First-principles data

r2SCAN gives a sheet of NbS2 (uniaxial ΔL/L_0 = +1% along the in-plane direction orthogonal to a shortest lattice vector) a ⟨d_NN⟩ of 2.479 angstrom, a vertical height h between the lowest and highest atoms of 3.026 angstrom, a shortest S–neighbor distance in the first coordination shell of 2.479 angstrom, a first-shell S bond distance (max.) of 2.484 angstrom and a resulting in-plane strain in the transverse direction of -0.273 %. r2SCAN predicts that RePt3 (P63/mmc, hexagonal) (remark: without LO-TO splitting) has a highest-frequency Γ mode without LO–TO splitting of 184 1/cm. r2SCAN predicts that ordered In0.8Ga0.2N (I-4, tetragonal) (+1.2% biaxial strain parallel to (001)) has a total energy per atom referenced to zero strain of 2.038 meV/atom and a mean biaxial stress (tension positive) of 1.831 GPa. MACE-MPA-0+D3(BJ) (machine-learned potential) predicts that B-Ta2O5 (+1% biaxial strain parallel to (001)) has an average volume per atom of 12.2 Å³/atom. As measured, unstrained Ta2O5 (Pmmm) has a volume of 12.73 Å³/atom (diffraction). PET-OMAD-S (machine-learned potential) predicts that ordered Ti0.5Zr0.5N (C2/m, monoclinic) (uniaxial strain ∥ [010]: +1.6%, transverse dimensions constant) has a total energy per atom referenced to zero strain of 3.405 meV/atom and an axial stress under uniaxial loading (tensile positive) of 6.288 GPa. PBEsol gives YZnSn (P63/mmc, hexagonal) (-0.5% biaxial strain parallel to (0001)) a calculated band-gap energy of 0.00 eV. HSEsol gives NiO (Fm-3m) (+1.6% biaxial strain in the (001) plane) (remark: not the ground state) a net magnetic moment μ of 1.00 μ_B/atom. LC-ωPBE gives CsTaAs2O8 (C2/m, monoclinic) a calculated band-gap energy of 10.81 eV.